{"formula": "Y2Mn2CoNiGe4", "sg": "C222", "xc": "HISS", "magnetization M [μB/atom]": 1.06}
{"formula": "PtNi3O6", "sg": "#146", "xc": "GGA-PBEsol", "magnetization M [μB/atom]": 0.00}
{"formula": "V2Pd5Pt", "sg": "I4/mmm", "xc": "vdW-DF2", "remark": "not the ground state", "magnetization M [μB/atom]": 0.33}
{"formula": "MgMn2HgTe4", "sg": "#6", "xc": "rSCAN", "remark": "not the ground state", "magnetization M [μB/atom]": 1.25}
{"formula": "V3S5Se", "sg": "#156", "xc": "optPBE-vdW", "magnetization M [μB/atom]": 0.29}
{"formula": "Fe2Ni", "sg": "#65", "xc": "PBEsol+SOC", "magnetization M [μB/atom]": 1.80}
{"formula": "Fe2Co3Sn", "sg": "#164", "xc": "TM", "magnetization M [μB/atom]": 1.75}
{"formula": "FeNi2MgN", "sg": "P4/mmm", "xc": "LDA", "magnetization M [μB/atom]": 0.29}
{"formula": "VGaO3", "sg": "#148", "xc": "r²SCAN", "magnetization M [μB/atom]": 0.40}
{"formula": "CsCuAlF6", "sg": "C2", "xc": "r²SCAN", "magnetization M [μB/atom]": 0.11}
{"formula": "MnCoRhSn", "sg": "#47", "measured": "MnCoRhSn (F-43m): saturation moment per atom = 1.208 μB (5 K, SQUID magnetometry)", "xc": "HSE", "remark": "doubtful: it relaxed to a cell whose proportions differ from the given one's by over 8%", "magnetization M [μB/atom]": 1.51}
{"formula": "Heusler FeCo2Ge", "sg": "#225", "case": "+1.2% uniaxial deformation along [110]", "measured": "unstrained FeCo2Ge (full-Heusler, Fm-3m): saturation moment per atom = 1.385 μB", "xc": "WC", "magnetization M [μB/atom]": 1.36}
{"formula": "VPt2S3Se3", "sg": "P3m1", "xc": "HISS", "magnetization M [μB/atom]": 0.14}
{"formula": "CrFe4Pd", "sg": "#216", "xc": "GGA-PBEsol", "remark": "doubtful", "magnetization M [μB/atom]": 0.97}
{"formula": "Co3IrNi", "sg": "#8", "xc": "GGA-PBEsol", "magnetization M [μB/atom]": 1.07}
{"formula": "Fe2Ni3Pd", "sg": "#123", "xc": "GGA-PBEsol", "magnetization M [μB/atom]": 1.23}